{"compound": "Pt3Al", "space_group": "Pm-3m", "system": "+1.6% biaxial strain in the (001) plane", "method": "MEAM (force field)", "cell volume per atom [Å3/atom]": 14.6}
{"compound": "orthorhombic W₂MoSi₆", "space_group": "#21", "system": "+1% biaxial strain in the (001) plane", "method": "DFT-PBEsol", "cell volume per atom [Å3/atom]": 13.5}
{"compound": "Ag6InSi", "space_group": "P4/mmm", "method": "DFT (LDA)", "cell volume per atom [Å3/atom]": 16.6}
{"compound": "Zr2N2O", "space_group": "Cc", "method": "PET-OMAD-S (machine-learned potential)", "cell volume per atom [Å3/atom]": 12.6}
{"compound": "Y6ScGaN8", "space_group": "C2/m", "system": "-1.5% uniaxial strain along [010]", "method": "DFT-PBEsol", "cell volume per atom [Å3/atom]": 13.2}
{"compound": "tetragonal ordered HgSe₀.₅Te₀.₅", "space_group": "#115", "method": "rev-vdW-DF2", "cell volume per atom [Å3/atom]": 33.8}
{"compound": "hexagonal NbCr₂C₃", "space_group": "#189", "system": "at 10 GPa", "method": "DFT (r2SCAN)", "cell volume per atom [Å3/atom]": 9.1}
{"compound": "LaBi2O4Cl", "space_group": "P4/mmm", "method": "MACE-MPA-0 (machine-learned potential)", "cell volume per atom [Å3/atom]": 18.5}
{"compound": "orthorhombic titanium(IV) oxide", "space_group": "#62", "experimental value": "TiO2 (P42/mnm): volume = 10.41 Å³/atom (diffraction)", "method": "DFT-PBE", "cell volume per atom [Å3/atom]": 17.0}
{"compound": "BiNbO4", "space_group": "P-4m2", "experimental value": "BiNbO4 (P-1): volume = 13.55 Å³/atom (diffraction)", "method": "SevenNet-0 (machine-learned potential)", "cell volume per atom [Å3/atom]": 12.8}
{"compound": "Au3Ag3Sn2", "space_group": "Pmm2", "system": "at 10 GPa", "method": "SevenNet-0 (machine-learned potential)", "cell volume per atom [Å3/atom]": 18.3}
{"compound": "PtCu5", "space_group": "P-3m1", "method": "MACE-MPA-0 (machine-learned potential)", "cell volume per atom [Å3/atom]": 12.9}